{"formula": "TiCo2Al2", "sg": "I4mm", "xc": "PBEsol", "V/N [A^3/atom]": 12.4}
{"formula": "HfTaC2", "sg": "P4/mmm", "xc": "MACE-MPA-0 (machine-learned potential)", "arithmetic mean of the Voigt and Reuss shear moduli [GPa]": 230.5, "polycrystalline Young's modulus (Hill) [GPa]": 560.5, "c11 [GPa]": 633.8, "c12 [GPa]": 214.1, "c13 [GPa]": 145.6, "c33 [GPa]": 679.3, "experimental value": "HfTaC2 (alloy, Fm-3m): Young's modulus = 549 GPa (95.7% dense)"}
{"formula": "high-temperature Ir2LaSi2", "xc": "PBEsol", "V/N [A^3/atom]": 17.3, "experimental value": "Ir2LaSi2 (I4/mmm): volume = 17.18 Å³/atom (diffraction)"}
{"formula": "hexagonal Y2O3(11-20)", "sg": "P-3m1", "case": "film 9.2 angstroms in thickness", "xc": "PBE", "surface formation energy [J/m^2]": 1.39, "experimental value": "Y2O3 (cubic, Ia-3): mean surface energy = 1.66 J/m² (surface enthalpy)"}
{"formula": "ordered Sn0.5Si0.5O2(010)", "sg": "Cmmm", "case": "film 6.5 angstroms in thickness", "xc": "RPBE", "remark": "doubtful: it includes the strain energy of another functional's geometry", "surface formation energy [J/m^2]": 0.66}
{"formula": "ordered Ge0.125Si0.875", "sg": "R3m", "case": "Al(Ge) center, substituted fraction x = 1/4", "xc": "LDA", "energy of substitution [eV]": 0.88}
{"formula": "YB2C2", "sg": "P4/mbm", "xc": "r²SCAN", "V/N [A^3/atom]": 10.2}
{"formula": "Mo2VTiS8", "sg": "P-1", "xc": "vdW-DF", "V/N [A^3/atom]": 20.0}
{"formula": "Al5Ni4Pt(110)", "sg": "P4/mmm", "case": "film 6.1 angstroms in thickness", "xc": "PBEsol", "electron work function [eV]": 4.82}
{"formula": "La3Al11", "sg": "C2/m", "case": "Zn substituting for Al (12-fold site), 1 in 22", "xc": "PET-OMAD-S (machine-learned potential)", "energy of substitution [eV]": 0.06}
{"formula": "RuIrO4", "sg": "Cmmm", "xc": "PBEsol", "remark": "doubtful: it includes the strain energy of another functional's geometry", "ΔH_f [eV/atom]": -1.00}
{"formula": "AlGaPSb", "sg": "R3m", "case": "Ge(P) center, substituted fraction x = 1/7", "xc": "LDA", "remark": "doubtful: it includes the strain energy of another functional's geometry", "energy of substitution [eV]": 0.76}
{"formula": "Al2GaInAs2Sb2", "sg": "Fmm2", "xc": "PBEsol", "ΔH_f [eV/atom]": -0.19}
{"formula": "MoW2Si6(001)", "sg": "C222", "case": "film 19.8 angstroms in thickness", "xc": "PBE", "electron work function [eV]": 4.21}
{"formula": "β-Si3N4(0001)", "sg": "P63/m", "case": "film 7.3 angstroms in thickness", "xc": "HSE06", "electron affinity χ [eV]": 3.43, "experimental value": "Si3N4 (amorphous): electron affinity = 2 eV"}
{"formula": "Zn2CaAs2(10-11)", "sg": "P-3m1", "case": "film 6.4 angstroms in thickness", "xc": "PET-OMAD-S (machine-learned potential)", "surface formation energy [J/m^2]": 0.84}